Within r2SCAN, an Al(Fe) center in YFe₂Ge₂ (I4/mmm) (1/10 substitution) is found to have a density of states within about 0.4 eV of the Fermi level of 0.588 states/eV per atom, a spin polarisation near the Fermi level of -37.19 %, a net spin moment of the cell of 20.47 μB and a largest spin moment on one atom of 2.437 μB.
A neutral Va(S) center (site 8 of 8) in VMo₂NbS₈ (Cm) (24-atom host supercell, chemical potentials taken from the elemental phases) was studied in PET-OMat-S (machine-learned potential) (remark: doubtful: it includes the strain energy of another functional's geometry), where its formation energy equals 2.3 eV.
Within PBEsol, Ta₄CoSi (I422) is found to have an elastic constant C33 of 369.3 GPa, an elastic constant C44 of 108.1 GPa, a Poisson's ratio (Hill average) of 0.304, a longitudinal speed of sound in a polycrystal of 5.073 km/s, a transverse speed of sound in a polycrystal of 2.689 km/s and an elastic Debye temperature of 359.1 K. When Ta4CoSi (P4/mcc) is measured, the Debye temperature is 346 K (polycrystal, calorimetric, heat capacity at 0.6-10 K).
A neutral Va(B) center (site 3 of 3) in PuOsB₄ (Cmmm) (24-atom host supercell, chemical potentials taken from the elemental phases) was studied in r2SCAN (remark: not the ground state; doubtful: it includes the strain energy of another functional's geometry), where its formation energy equals 1.8 eV.
Within r2SCAN, a Sc₃IrGa₅(101̄0) slab (P6̄2m) (film thickness 5.7 Å) is found to have a work function of 3.8 eV.
A sheet of CaPb2Br6 (C2/m) (2 layers) was studied in HSE06, where its calculated band gap equals 4.1 eV.
Within r2SCAN, a Zr₄Co(010) slab (Ibam) (film thickness 12.6 Å) is found to have a work function of 3.4 eV.
a UBiTe(100) slab (P4/nmm) (film thickness 10.9 Å) was studied in LDA, where its magnetic moment equals 0.9 μB per atom.
A Fe(Mn) center in MnTe₂ (P3̄m1) (1/9 substitution) was studied in PBEsol+DMFT, where its largest lasting moment of a d shell in the paramagnet equals 3.300 μB and its largest instantaneous moment of a d shell equals 3.499 μB.
a Ti₂Al(101̄0) slab (P6̄2m) (film thickness 17.3 Å) was studied in r2SCAN, where its density of states within about 0.2 eV of the Fermi level equals 0.656 states/eV per atom.
Within r2SCAN, an Y₂Ni₃Cu(101̄0) slab (P6₃/mmc) (film thickness 4.4 Å) is found to have a surface energy of 1.3 J/m².
A (110) film of Hf₃MoRu₂ (about 11 Å thick, with cobalt in place of the outermost ruthenium) was studied in PBEsol, where its work function equals 4.2 eV.
The (100) surface of AgAlO2 (Pna21) (10.7 Å film) was studied in HISS+SOC, where its ionization energy equals 6.5 eV.
HfPd5Cu2 (I4/mmm) was studied in r2SCAN, where its density of states within about 0.2 eV of the Fermi level equals 0.214 states/eV per atom.
K₃ScH₄F₂ (P1̄) was studied in HSE06, where its volume equals 18 Å³ per atom.
Within r2SCAN, a neutral Va(O) center (site 4 of 4) in ZnSnO₃ (Pnc2) (40-atom host supercell, chemical potentials taken from the elemental phases) is found to have a formation energy of 3.5 eV.
A Ni(Pb) center in alpha-PbO₂ (Pbcn) (1/8 substitution) was studied in PBEsol, where its substitution energy equals 1.8 eV.
Within PBEsol, a neutral Nb(Ta) center (site 2 of 3) in Ta₆NbWC₈ (Immm) (32-atom host supercell, chemical potentials taken from the elemental phases) (remark: doubtful) is found to have a formation energy of 0.0 eV.
Within r²SCAN+D3(BJ)-ATM, a C(N) center in ScZrN₂ (R3̄m) (1/14 substitution) is found to have a density of states within about 0.4 eV of the Fermi level of 0.216 states/eV per atom.
a Ni₂In₃(112̄0) slab (P3̄m1) (film thickness 4.4 Å) was studied in PBEsol, where its surface energy equals 1.1 J/m².
a RuZn₃(100) slab (I4/mmm) (film thickness 3.7 Å) was studied in HSE06, where its work function equals 3.7 eV.
A neutral Va(Pt) center (8-fold site) in Hf₅Pt₃ (I4/mcm) (32-atom supercell, Hf-rich conditions) was studied in PBEsol, where its formation energy equals 2.3 eV.
Within r2SCAN, Nb₅Bi (C2/m) is found to have a lattice constant a of 4.643 Å, a lattice constant b of 13.87 Å and a lattice constant c of 3.544 Å.
A neutral In(Sc) center in Sc₂In₃GaN₆ (C2/m) (36-atom host supercell, chemical potentials taken from the elemental phases) was studied in MACE-MPA-0 (machine-learned potential), where its formation energy equals 4.3 eV.